Simulation summary

C14H32MgN10O16 [P-1]; r²SCAN+rVV10; n(C 2p) per atom summed over filled states: 2.3; centroid of the occupied C 2p PDOS (E_VBM = 0): -6.35 eV; n(O 2p) per atom summed over filled states: 4.9; centroid of the occupied O 2p PDOS (E_VBM = 0): -4.07 eV; n(N 2p) per atom summed over filled states: 3.4; centroid of the occupied N 2p PDOS (E_VBM = 0): -5.32 eV
hexagonal strontium sulfate [No. 181]; DFT-r2SCAN; absolute value of the nuclear quadrupole coupling constant of sulfur: 0.199 MHz; highest NQR transition frequency for S: 0.100 MHz; electric field gradient Vzz at O: 13.3 ×10²¹ V/m²; (Vxx − Vyy)/Vzz at the O site: 0.06; absolute value of the nuclear quadrupole coupling constant of oxygen: 8.25 MHz; highest NQR transition frequency for O: 2.47 MHz [expt.: SrSO4 (Pnma): quadrupole coupling 1.31 MHz (for S, for ³³S, by solid-state NMR)]
Mg3Au2Ga [Immm]; DFT-r2SCAN; L*: 90; color coordinate a*: 0.00; CIE b*: 5; C*: 5
Cs2CaThTe4 [P2/m]; r²SCAN+rVV10 shifted to the HSE06 gap; theoretical energy difference ΔE (absorption onset minus band gap): 0.64 eV; direct absorption onset at α = 10 μm⁻¹: 2.86 eV; 589 nm absorption coefficient due to k-conserving transitions: 0.054 per μm; theoretical maximum power conversion efficiency of a 0.5 μm thick solar cell from direct absorption: 10.0 %
La3SnO [Imm2]; r²SCAN+rVV10; product of resistivity and electron mean free path along the least favourable axis: 28.4 ×10⁻¹⁶ Ω m²; transport spin polarisation: 3 %
rhombohedral W₂Mn₃Co [No. 166]; DFT-r2SCAN; elastic shear modulus: 142 GPa; Young's modulus (Y): 346 GPa; Poisson ratio: 0.22; ρ: 12.8 g/cm3; incompressibility K: 201 GPa; AU: 0.08
Sr3Mg3Zn8 [Immm]; DFT-r2SCAN; heat of formation: -0.2 eV atom⁻¹
Cs2BaSnO4 [I-4]; r²SCAN+rVV10; electron effective mass: 0.43 m₀
orthorhombic barium cyanamide [No. 62]; DFT-r2SCAN; volume: 20 Å3/atom
monoclinic C₂₂H₁₄Cl₂O [No. 7]; r²SCAN+rVV10 shifted to the HSE06 gap; long-wavelength refractive index: 1.92; clamped-ion dielectric permittivity ε(∞): 3.69; index of refraction at 589 nm: 2.04; Δn(λ → ∞): 0.256; double refraction for 589 nm light: 0.325; Abbe coefficient: 8.4
cubic VOs [No. 221]; DFT-r2SCAN; free-carrier plasma energy without interband screening: 6.83 eV; first (lowest) plasmon energy: 12.14 eV; αs (opaque sample): 40 %; luminous transmittance of a 10 nm thick film: 13 %; interband ε2 averaged over 800–2500 nm: 15
orthorhombic La₃BSe₆ [No. 36]; r²SCAN+rVV10; E(VB) − E(VB−1): 0.09 eV
trigonal ZnRu₂O₆ [No. 150]; DFT-HSE06; theoretical band gap: 0.9 eV
tetragonal ordered Sr₀.₅Ca₀.₅F₂ [No. 141]; DFT-HSE06; theoretical band gap: 9.2 eV
trigonal hexacyanocobaltic acid [No. 162]; DFT-HSE06; theoretical band gap: 6.7 eV
Ti4MnCo3 [P4/mmm]; DFT-r2SCAN; n(Ti 3d) per atom summed over filled states: 2.9; normalized first moment of the occupied Ti 3d projected density of states about EF: -2.19 eV; n(Mn 3d) per atom summed over filled states: 6.0; normalized first moment of the occupied Mn 3d projected density of states about EF: -1.40 eV; n(Co 3d) per atom summed over filled states: 7.8; normalized first moment of the occupied Co 3d projected density of states about EF: -2.52 eV